When InP (indium(III) phosphide) ([110] axis strained uniaxially by +2.4%) is calculated with r²SCAN (remark: without LO-TO splitting), the top zone-centre optical mode is 296 cm⁻¹. As measured, unstrained InP (zinc blende, F-43m) has a highest zone-centre phonon of 302 cm⁻¹ (confocal micro-Raman).
We ran r2SCAN+D3(BJ) on LaBiRuAlO6 (No. 146) (under 6 GPa) and found that its average DOS within approximately ±0.2 eV of the Fermi level is 0.394 states/eV per atom, its spin polarisation near the Fermi level is -99.86 % and its largest atomic spin magnetic moment is 0.640 μ_B.
When TiWC (No. 157) is calculated with PET-OMAD-S (machine-learned potential) (remark: without LO-TO splitting), the top zone-centre optical mode is 694 cm⁻¹.
When Na2ThAs2 (P-3m1) (-1.2% biaxial strain in the (11-20) plane) is calculated with GGA-PBEsol, the lowest q = 0 optical phonon frequency ν_opt (minus sign if imaginary) is 109.2 cm⁻¹.
When NbRuRhGa (No. 216) is calculated with GGA-PBEsol, the calculated band gap is 0.00 eV.
When ZrMoZn6 (P4/mmm) is calculated with MACE-MPA-0 (machine-learned potential), the E_f is 0.04 eV atom⁻¹.
When Al2B6N5P3 (No. 156) ((0001) biaxial strain, ε = -1.5%) is calculated with r²SCAN (remark: without LO-TO splitting), the top zone-centre optical mode is 1120 cm⁻¹.
We ran HSE on Hf2TaNbSi2 (Immm) and found that its average volume per atom is 17.7 Å3/atom.
When CaMg2SeS2 (Immm) is calculated with PET-MAD-S 1.6 (machine-learned potential), the average volume per atom is 20.6 Å3/atom.
When ZrSn2O6 (No. 162) is calculated with LDA+U (remark: without LO-TO splitting), the top zone-centre optical mode is 709 cm⁻¹.
When FrAsN2 (No. 227) is calculated with LDA+SOC, the E_f is 0.10 eV atom⁻¹.
We ran GGA-PBEsol on Mg3RuGa3Ge2 (No. 189) and found that its average volume per atom is 17.1 Å3/atom.